Q: What does HSE06 hybrid DFT give for LuPrSe3 (space group Cmcm) (using the r2SCAN-rVV10 relaxed structure) (remark: 4f levels left out)?
A: The theoretical direct gap Eg^dir is 1.57 eV.

In experiments on CeS (Fm-3m), the formation enthalpy is -456.5 kJ/mol, or -2.366 eV/atom (cubic, 298 K).
Task: estimate the r2SCANh result for CeS (space group Fm-3m).
Answer: E_f -2.49 eV atom⁻¹

Experimentally, AsCNb2 (P63/mmc) has a = 3.31, c = 11.9 Å (MAX phase).
Q: What does r2SCAN+D3 give for AsCNb2 MAX phase (space group P63/mmc)?
A: The a-axis length is 3.326 Å and the c-axis lattice parameter is 11.841 Å.

Task: estimate the r2SCAN0 result for CuFeS2 (space group I-42d) (remark: without LO-TO splitting).
Answer: top zone-centre optical mode 367 cm⁻¹

Task: estimate the DFT-LDA result for spinel Ga2O4Zn (space group Fd-3m).
Answer: highest Γ phonon frequency (with NAC) 706 cm⁻¹

Experiment gives LaP (Fm-3m) a volume of 27.34 Å³/atom (diffraction).
Q: What does r2SCAN+D3 give for NaCl-type LaP?
A: The atomic volume is 27.6 A^3/atom.

Q: What does HSE06 hybrid DFT give for MoO4Zn (space group P-1) (remark: of the electrons alone, at long wavelengths)?
A: The real part of the refractive index is 1.80 and the double refraction is 0.0542.

As measured, AlC3Ta4 (P63/mmc) has a bulk modulus of 260 GPa.
Task: estimate the r2SCAN, Reuss's bound at 300 K result for AlC3Ta4 (space group P63/mmc).
Answer: B0 240 GPa

As measured, Rh2S3 (Pbcn) has a volume of 15.54 Å³/atom (diffraction).
Task: estimate the revPBE result for Rh2S3 (space group Pbcn).
Answer: atomic volume 16.2 A^3/atom

As measured, AgY (Pm-3m) has a formation enthalpy of -53.6 kJ/mol.
Q: What does r2SCAN+D4 give for AgY (space group Pm-3m)?
A: The E_f is -0.31 eV atom⁻¹.

Experiment gives Ga2O3 (C2/m) a volume of 10.44 Å³/atom (273 K, diffraction).
Q: What does optB86b-vdW give for beta-Ga2O3 (space group C2/m)?
A: The atomic volume is 10.8 A^3/atom.

In the lab, Bi2I4O13 (P212121) shows a = 5.683, b = 12.394, c = 16.849 Å (163 K, diffraction, on the paper's own axes).
Task: estimate the GGA-PBE result for Bi2I4O13 (space group P212121).
Answer: a-axis length 5.934 Å, b 12.524 Å and c-axis lattice parameter 17.234 Å